Computed values

Task: estimate the r2SCAN+D3(BJ) result for trigonal TiW3S6Te2 (P3m1).
Answer: volume 20.0 Å³ per atom

Q: What does vdW-DF-cx give for rhombohedral ordered Ta0.75Nb0.25Te2 (R-3m)?
A: The volume is 26.6 Å³ per atom.

Q: What does r2SCAN give for monoclinic Li2Mg2AlGaO6 (C2)?
A: The volume is 8.6 Å³ per atom.

Task: estimate the OFR2 result for tetragonal CaAg2Ge2 (I4/mmm) (+2% uniaxial strain along [110]).
Answer: volume 20.0 Å³ per atom
When unstrained CaAg2Ge2 (I4/mmm) is measured, the volume is 20.49 Å³/atom (diffraction).

Q: What does MACE-MPA-0+D3(BJ) (machine-learned potential) give for GeCu2O4 (C2/c) (-1.2% uniaxial strain along [100])?
A: The volume is 11.1 Å³ per atom.

Q: What does HISS give for TiPd3 (I4/mmm)?
A: The volume is 14.7 Å³ per atom.
In the lab, TiPd3 (Pm-3m) shows a volume of 13.94 Å³/atom (diffraction).

Task: estimate the PBEsol result for monoclinic CaZnHg4Se4Te2 (Cm) (at 4 GPa).
Answer: volume 28.2 Å³ per atom

Task: estimate the HSE06 result for Sr3InO (Pm-3m) (+2% biaxial strain in the (001) plane).
Answer: volume 28.5 Å³ per atom

Q: What does PBEsol give for LaFeMoC2 (I-4m2)?
A: The volume is 13.4 Å³ per atom.

Task: estimate the r2SCAN result for monoclinic Ag2Au4In (Cm).
Answer: volume 18.0 Å³ per atom

Q: What does PBEsol give for monoclinic Si6GeCSn4 (C2)?
A: The volume is 22.5 Å³ per atom.

Q: What does HISS give for orthorhombic Ca3Ag2 (Immm)?
A: The volume is 30.8 Å³ per atom.